Calculated properties

compound	symmetry	case	theory	remark	cell volume per atom [Å³ per atom]	experimental value
rhombohedral Bi	R-3m	+1.5% uniaxial strain along [1-100]	DFT (PBEsol)	-	34.5	unstrained Bi (R-3m): volume 35.38 Å³/atom (diffraction)
α-quartz GeO2	P3221	-	rigid-ion Morse (force field)	-	16.6	volume 13.53 Å³/atom (diffraction)
Pd3P	Pnma, orthorhombic	ε_[010] = -1.6%, uniaxial	r2SCAN meta-GGA	-	14.6	unstrained Pd3P (Pnma): volume 14.35 Å³/atom (diffraction)
Hg2Cd2S3Se	P3m1, trigonal	-	DFT (PBE)	-	27.5	-
B2NP	Pmm2	-	DFT-LDA	-	11.8	-
Sr2SnNbO6	P4/mmm, tetragonal	-	r2SCAN meta-GGA	-	13.4	-
PrBC	I4mm, tetragonal	-	DFT (PBEsol)	-	15.1	-
HfSn3O8	I-42m, tetragonal	P = 5 GPa	DFT (PBEsol)	-	11.0	-
Ag3Bi2ScSe6	P-3m1, trigonal	-	DFT (PBE)	-	24.3	-
NaAuRe2O8	I-4, tetragonal	P = 1.5 GPa	DFT (PBEsol)	-	13.2	-
Fe2CoNi	P4/mmm, tetragonal	ε_biax = -1% in the (100) plane	MEAM (force field)	-	11.5	-
B1 thallous chloride	-	-	PET-MAD-S 1.6 (machine-learned potential)	-	33.4	TlCl (Pm-3m): volume 29.68 Å³/atom (diffraction)
ordered Hg0.5Zn0.5Te	P-4m2, tetragonal	ε_[110] = -2.25%, uniaxial	DFT (PBEsol)	-	31.0	-
NbZrTi2Si4	Pmmm, orthorhombic	-	DFT (PBEsol)	-	15.3	-
HFeS2	Cmcm, orthorhombic	P = 6 GPa	DFT (PBE)	doubtful	13.2	-
BiAlPAs	Cc, monoclinic	-	DFT (PBEsol)	-	24.2	-
PrBi2O4Cl	P4/mmm	-	MACE-MPA-0 (machine-learned potential)	-	18.2	volume 17.28 Å³/atom (diffraction)
mercury(II) sulfate	Pmn21, orthorhombic	-	SevenNet-0 (machine-learned potential)	-	13.7	volume 12.65 Å³/atom (diffraction)
Fe3CoNi8	Pmmm	-	MACE-MPA-0 (machine-learned potential)	-	11.2	-
spinel zinc thiochromite	-	-	DFT (PBE)	-	18.0	volume 17.78 Å³/atom (diffraction)
Heusler LiPd2Ge	Fm-3m	-	PET-OMAD-S (machine-learned potential)	-	13.4	-
ordered Si0.5Ge2.5Sb4	Pm, monoclinic	-	r2SCAN meta-GGA	-	31.3	-
Mg4Zn3O7	R3m, rhombohedral	P = 2 GPa	rigid-ion Morse (force field)	-	9.2	-
Mg2ZnO3	P-6m2	-	DFT (PBEsol)	-	11.1	-
SnSi7C8	Pm	-	PET-OMAD-S+D3(BJ) (machine-learned potential)	-	10.8	-
ordered In0.5Ga0.5Te	I222, orthorhombic	ε_[100] = -1%, uniaxial	PET-OMat-S (machine-learned potential)	-	31.2	-
PbBi2Te4	I-4m2	-	PET-OMat-S (machine-learned potential)	-	37.2	-
C11b molybdenum digermanide	-	-	MS2	-	14.8	MoGe2 (Pnma): volume 15.65 Å³/atom (diffraction)
TaSiC2	P3m1, trigonal	P3m1 atomic arrangement with 25% mixed pairs	PET-OMat-S (machine-learned potential)	-	12.4	-
ordered Al0.25Ga0.75N	P-43m, cubic	-	DFT (PBEsol)	-	11.1	-
TiNbMo2	Imm2, orthorhombic	ε_biax = +2.4% in the (001) plane	rev-vdW-DF2	-	16.6	-
zircon-type lutetium orthophosphate	I41/amd, tetragonal	P = 15 GPa	DFT (PBEsol)	-	10.6	LuPO4 (I41/amd) at ambient pressure: volume 11.44 Å³/atom (298 K, diffraction)